DFT results

RbYbBr₃ [Pnma] was studied in r2SCAN+rVV10 (remark: without LO-TO splitting), where its top zone-centre optical mode equals 165 cm⁻¹.
MnSO₄ [Pmn2₁] was studied in r2SCAN+U (remark: without LO-TO splitting), where its top zone-centre optical mode equals 1181 cm⁻¹.
alpha-Si3N4 [P31c] was studied in r2SCAN meta-GGA (remark: without LO-TO splitting), where its top zone-centre optical mode equals 1037 cm⁻¹. Experimentally, it has a highest zone-centre phonon of 1034 cm⁻¹ (powder, Raman spectroscopy at room temperature).
Nd5As2O10Cl [C2/m] was studied in r2SCAN meta-GGA (remark: without LO-TO splitting), where its top zone-centre optical mode equals 756 cm⁻¹.
Within r2SCAN+rVV10, SnTeSe [C2/m] (remark: without LO-TO splitting) is found to have a top zone-centre optical mode of 219 cm⁻¹.
Within r2SCAN meta-GGA, YTiO₃F [C2/m] (remark: without LO-TO splitting) is found to have a top zone-centre optical mode of 777 cm⁻¹.
LaSeF [P6₃/mmc] was studied in r2SCAN meta-GGA (remark: without LO-TO splitting), where its top zone-centre optical mode equals 300 cm⁻¹.
Sr₂Cu₂CoO₂S₂ [I4/mmm] was studied in r2SCAN meta-GGA (remark: without LO-TO splitting), where its top zone-centre optical mode equals 561 cm⁻¹.
Ga₂Hf₅N₃ [R3̄m] was studied in r2SCAN meta-GGA (remark: without LO-TO splitting), where its top zone-centre optical mode equals 541 cm⁻¹.
Within r2SCAN+rVV10, BeGeSb₂ [I4̄2d] (remark: without LO-TO splitting) is found to have a top zone-centre optical mode of 505 cm⁻¹.
SrCr₂SnO₆ [R3] was studied in r2SCAN+U (remark: without LO-TO splitting), where its top zone-centre optical mode equals 700 cm⁻¹.
Rb2LaNb2O7Cl [P4/mmm] was studied in r2SCAN meta-GGA (remark: without LO-TO splitting), where its top zone-centre optical mode equals 930 cm⁻¹.
Within r2SCAN meta-GGA, CsLiSeO₄ [P31c] (remark: without LO-TO splitting) is found to have a top zone-centre optical mode of 924 cm⁻¹.
Within r2SCAN meta-GGA, Na₂ZnSiO₄ [Pna2₁] (remark: without LO-TO splitting) is found to have a top zone-centre optical mode of 994 cm⁻¹.
NaMnZr₂F₁₁ [C2/m] was studied in r2SCAN+U (remark: has imaginary modes; without LO-TO splitting), where its top zone-centre optical mode equals 620 cm⁻¹.
Within r2SCAN meta-GGA, Ba₂Gd(CO₃)₂F₃ [Pbcn] (remark: without LO-TO splitting) is found to have a top zone-centre optical mode of 1584 cm⁻¹.